formula, symmetry, case, functional, result, experimental value
Hg3GeS2F6, C2/m, -, r2SCAN, formation energy -1.7 eV/atom, -
Ta3Mn2Fe, P4/mmm, -, r2SCAN, density of states at the Fermi energy including spin-orbit interaction 0.57 per eV per atom; SOC-corrected cohesive energy 5.71 eV/atom, -
Y2RhPt3In2, P3m1, -, r2SCAN, 450 nm reflectance 48 %; 550 nm reflectance 52 %; 633 nm reflectance 55 %; 650 nm reflectance 56 %, -
Ba(OH)Br·4H2O, P-1, -, r²SCAN+rVV10 shifted to the HSE06 gap, long-wavelength index of refraction 1.59; ε_inf 2.53; refractive index n (λ = 589 nm) 1.61; birefringence in the long-wavelength limit 0.013; 589 nm birefringence 0.014; reciprocal dispersive power 50, -
GeVO2, C2/m, -, r²SCAN+U, elastic constant C46 -9.2 GPa, -
Ti3Ga7, C2/m, -, r2SCAN, maximum ρλ over the transport axes 18.6 ×10⁻¹⁶ Ω m², -
HfTiC, Pmmn, -, r2SCAN, ε_2^inter(3 eV) 11; ε_2^inter(5 eV) 11, -
Mn2FeNi9, P4/mmm, -, r2SCAN, magnetisation μ_0M 1.44 T; spin polarisation at the Fermi level -26 %, -
Ta5B6, Cmmm, -, r2SCAN, maximum ρλ over the transport axes 14.4 ×10⁻¹⁶ Ω m², -
Co3PdSb8, P2/m, 121Sb Mössbauer effect, r2SCAN, ⟨δ⟩ relative to InSb -0.52 mm/s, -
C20H36NiS8, P-1, -, r²SCAN+rVV10, number of electrons in occupied 3d states per Ni atom 8.7; occupied Ni 3d band centre relative to the VBM -2.18 eV; number of electrons in occupied 2p states per C atom 3.2; number of electrons in occupied 1s states per H atom 0.7; occupied H 1s band centre relative to the VBM -5.86 eV; number of electrons in occupied 3p states per S atom 4.1, -
paraelectric LiTaO3, -, -, HSE06, calculated band gap 4.8 eV, LiTaO3 (R3c): band gap 4.71 eV (UV absorption edge)